First-principles data

Compound & Space group & System & Method & Remark & Result & experiment \\
\hline
elpasolite cesium sodium bismuth chloride & - & sulfur incorporated on the chlorine sublattice, site fraction 1/18 & HISS & - & calculated largest gap near E$_{F}$ 3.772 eV; total spin magnetic moment of the cell 1 Bohr magnetons; maximum atom-resolved spin moment 0.814 Bohr magnetons & undoped Cs2NaBiCl6 (Fm-3m): optical gap 3.42 eV (UV-vis absorption) \\
Pb3TiSn2O9 & P3m1 & neutral Pb vacancy (site 1 of 3), 30-atom cell & DD-r2SCANH & - & calculated largest gap near E$_{F}$ 3.408 eV; calculated energy gap between occupied and unoccupied states 0.000 eV; total spin magnetic moment of the cell 2 Bohr magnetons; maximum atom-resolved spin moment 0.248 Bohr magnetons & - \\
KLiMgO$_{2}$ & C2/m & cadmium incorporated on the lithium sublattice, site fraction 1/6 & HSE06 & - & calculated largest gap near E$_{F}$ 3.595 eV; calculated energy gap between occupied and unoccupied states 0.000 eV & - \\
BTO (BaTiO$_{3}$) & Amm2 & zirconium incorporated on the titanium sublattice, x_Zr = 25% & HSE06 & doubtful: the cells may differ in a second way, such as a distortion that only some of them made, so their differences needn't come from the stated change & calculated largest gap near E$_{F}$ 4.237 eV; calculated energy gap between occupied and unoccupied states 4.237 eV & undoped BaTiO3 (tetragonal, P4mm): band gap 3.3 eV \\
CdZn$_{2}$O$_{3}$ & I-4m2 & gallium incorporated on the zinc sublattice, site fraction 1/10 & TASK & - & calculated largest gap near E$_{F}$ 1.226 eV; calculated energy gap between occupied and unoccupied states 0.000 eV & - \\
In$_{4}$Ga$_{2}$PAs$_{5}$ & P1 & neutral indium vacancy (site 1 of 4), supercell of 36 atoms & r2SCAN+D3(BJ) & - & calculated largest gap near E$_{F}$ 0.432 eV; calculated energy gap between occupied and unoccupied states 0.000 eV & - \\
silver aluminate (AgAlO$_{2}$) & Pna2$_{1}$ & tantalum incorporated on the aluminum sublattice, site fraction 1/8 & HSE06 & - & calculated largest gap near E$_{F}$ 1.526 eV; calculated energy gap between occupied and unoccupied states 1.526 eV & undoped AgAlO2 (Pna21): band gap 2.95 eV (powder) \\
2H-molybdenum ditelluride & P6$_{3}$/mmc & scandium incorporated on the molybdenum sublattice, site fraction 1/8 & TPSSh & doubtful & calculated largest gap near E$_{F}$ 0.477 eV; calculated energy gap between occupied and unoccupied states 0.000 eV & undoped MoTe2 (2H, P63/mmc): band gap 1.0 eV (bulk, indirect) \\
post-perovskite magnesium metasilicate & - & chromium incorporated on the silicon sublattice, x_Cr = 25% & DD-PBE0 & - & calculated largest gap near E$_{F}$ 3.887 eV; calculated energy gap between occupied and unoccupied states 3.887 eV; total spin magnetic moment of the cell 2 Bohr magnetons; maximum atom-resolved spin moment 1.813 Bohr magnetons & undoped MgSiO3 (enstatite, Pbca): band gap 8.8 eV (300 K, normal-incidence specular reflectance) \\
K$_{2}$SnSeTe & P2$_{1}$/m & bismuth incorporated on the tellurium sublattice, x_Bi = 25% & r2SCAN+rVV10 & doubtful & calculated largest gap near E$_{F}$ 0.614 eV & - \\
ferroelectric lithium niobate & R3c & copper incorporated on the lithium sublattice, x_Cu = 25% & WC & - & calculated largest gap near E$_{F}$ 1.260 eV; calculated energy gap between occupied and unoccupied states 1.260 eV & undoped LiNbO3 (R3c): optical gap 3.81 eV (powder, direct allowed Tauc fit, UV-Visible Tauc plot) \\
AuAgC$_{4}$N$_{4}$ & P2/c & zinc incorporated on the silver sublattice, site fraction 1/4 & HSE06 & - & calculated largest gap near E$_{F}$ 3.177 eV; calculated energy gap between occupied and unoccupied states 0.000 eV & - \\